Calculated properties

GGA-PBE predicts that the (010) surface of CuBiTeSe (space group Pmc21) (4.4 Å film) has a CBM depth below vacuum of 3.8 eV.
HSE predicts that a zircon-type thorium orthosilicate(1 1 0) slab (7.6 Å thick film) has a CBM depth below vacuum of 2.4 eV.
In experiments on HgTe (F-43m), the shear modulus is 14.7 GPa, the Young's modulus is 39.4 GPa (290 K, Hill average from single-crystal stiffnesses), the C11 is 59.7 GPa, the C12 is 36.76 GPa (single crystal, 290 K, ultrasonic), the C44 is 21.1 GPa (zinc blende, 300 K) and the Poisson's ratio is 0.35 (290 K, Hill average from single-crystal stiffnesses). GGA-PBEsol gives cubic mercuric telluride (space group F-43m, No. 216) a Voigt–Reuss–Hill shear modulus of 14.08 GPa, a polycrystalline Young's modulus (Hill) of 38.01 GPa, a C11 of 52.56 GPa, a C12 of 36.79 GPa, a C44 of 20.76 GPa and a Poisson's ratio (Voigt–Reuss–Hill average) of 0.349.
HSE06+D3(BJ)-ATM gives the (100) surface of SmOCl (space group P4/nmm) (3.9 Å film) a magnetization M of 1.7 μ_B/atom.
MACE-MPA-0 (machine-learned potential) predicts that Na3AgGe2S6 (space group P1) has a Voigt–Reuss–Hill shear modulus of 10.77 GPa, a polycrystalline Young's modulus (Hill) of 28.91 GPa, a highest phonon frequency at q = 0 for the cell used in the calculation of 395.6 cm^-1, a Poisson's ratio (Voigt–Reuss–Hill average) of 0.342, a polycrystalline longitudinal sound velocity of 3.969 km s⁻¹ and a shear sound speed (polycrystalline) of 1.946 km s⁻¹.
PET-MAD-S 1.6+D3(BJ) (machine-learned potential) gives Cd4TeSe3 (space group P-43m) a K0 of 47 GPa.
r²SCAN gives H_i^{0} in SnSi5C6 (space group P3m1, No. 156) (pure-element reservoirs, 48-atom supercell) (remark: doubtful: it includes the strain energy of another functional's geometry) a formation energy E_f of 2.2 eV.
HSE gives the (11-20) surface of GaAlAsSb (space group P3m1) (8.4 Å film) a computed lowest direct band-gap energy E_dir of 1.908 eV.
GGA-PBE gives the (11-20) surface of TlSbTe2 (space group R-3m) (11.2 Å film) an average nearest-neighbor distance of 3.091 Å, a film thickness (nucleus to nucleus) of 9.115 Å and a shortest interatomic distance of 2.912 Å.
Experimentally, bulk CdTe (F-43m) has a band gap of 1.45 eV (298 K). HSE gives a zinc-blende cadmium(II) telluride(1 1 0) slab (13.9 Å thick film) a computed lowest direct band-gap energy E_dir of 2.066 eV.
GGA-PBEsol predicts that AlGaS3 (space group R3c, No. 161) has a computed Eg of 1.6 eV.
SevenNet-l3i5 (machine-learned potential) gives CuBiO3 (space group R-3c, No. 167) a volume per atom of 14 A^3/atom.
In experiments on SnO2 (P42/mnm), the electron affinity is 4.8 eV. r2SCAN+rVV10 gives a stannic oxide(0001) slab (space group P3_221, No. 154) (10.6 Å thick film) a CBM depth below vacuum of 5.7 eV.
As measured, Ag2O (Pn-3m) has a band gap of 1.46 eV. PBEsol0 gives cuprite-type argentous oxide a computed Eg of 1.8 eV.
r2SCAN+SOC gives C_N (site 2 of 3) in ordered Ta0.8Nb0.2N (space group P-6m2, No. 187) (x_C = 5%) (remark: doubtful) a D(E) averaged from about 0.4 eV below to about 0.4 eV above EF of 0.117 states/eV per atom.
PW91 gives a neutral Al-on-In antisite (site 2 of 2) in In2GaAlN4 (space group I-4) (32-atom cell, from the pure elements) (remark: doubtful: it includes the strain energy of another functional's geometry) a formation energy E_f of -2.9 eV.
MACE-MPA-0 (machine-learned potential) gives Hf3SnSi2Ge2O16 (space group Pmm2) a volume per atom of 11 A^3/atom.
LDA+SOC predicts that ordered BiBr0.5I2.5 (space group Cm, No. 8) has an orientationally averaged effective hole mass (harmonic average) of 0.722 mₑ.
PW91 gives the (100) surface of Ag2CuSn (space group Pmn21) (9.2 Å film) (remark: doubtful: it includes the strain energy of another functional's geometry) a surface energy of 0.5 J/m².
GGA-PBE gives a MoSi2-type Ti2Zn(1 1 0) slab (6.4 Å thick film) a D(E) averaged from about 0.2 eV below to about 0.2 eV above EF of 1.616 states/eV per atom.
GGA-PBEsol predicts that an In5Sb4Bi(11-20) slab (space group R3m, No. 160) (9.3 Å thick film) has a computed Eg of 0.6 eV.
SevenNet-l3i5+D3(BJ) (machine-learned potential) predicts that C_N in Ga4NPAs2 (space group I-4, No. 82) (1 of 4 replaced) has a substitution energy E_sub of 0.9 eV.
r2SCAN+rVV10 gives YOH (space group P4/nmm, No. 129) (remark: doubtful: it includes the strain energy of another functional's geometry) an enthalpy of formation of -2.6 eV per atom.
GGA-PBE predicts that a neutral N vacancy (site 1 of 6) in YSc2Al3N6 (space group Cm) (24-atom cell) (remark: doubtful) has a total spin magnetic moment of the cell of 0.317 Bohr magnetons and a maximum local spin moment of 0.036 Bohr magnetons.
r²SCAN gives Zn2SiGeN4 (space group Pc, No. 7) a me* of 0.27 mₑ.
PET-OMat-S (machine-learned potential) gives a lanthanum aluminum oxide(1 0 0) slab (space group I4/mcm, No. 140) (5.4 Å thick film) a surface energy of 1.0 J/m².
r2SCAN+D3(BJ) gives the (0001) surface of Cu3Sn (space group P63/mmc) (10.8 Å film) a D(E) averaged from about 0.2 eV below to about 0.2 eV above EF of 0.382 states/eV per atom.
PBE+U predicts that ordered Sn0.5Si0.5O2 (space group Pmn2_1, No. 31) has a computed Eg of 1.7 eV.
Experimentally, ZnS (sphalerite, F-43m) has a formation enthalpy of -206 kJ/mol (298 K). PET-OMAD-S (machine-learned potential) gives wurtzite ZnS (space group P63mc) an enthalpy of formation of -0.8 eV per atom.
Experiment gives bulk C (diamond, Fd-3m) a smallest direct gap of 7.02 eV (single crystal, 295 K, type IIb, optical). r2SCAN+D3(BJ)-ATM gives the (1 1 0) surface plane of diamond (carbon) (H-terminated 8.8 Å slab) a computed lowest direct band-gap energy E_dir of 2.504 eV.
PBE+D4 gives S_Se^{0} (site 1 of 2) in Hg6S3Se2Te (space group P3m1, No. 156) (pure-element reservoirs, 36-atom supercell) (remark: doubtful: it includes the strain energy of another functional's geometry) a formation energy E_f of -0.1 eV.
LDA predicts that Se2SiO6 (space group P21/c) has a K0 of 51 GPa.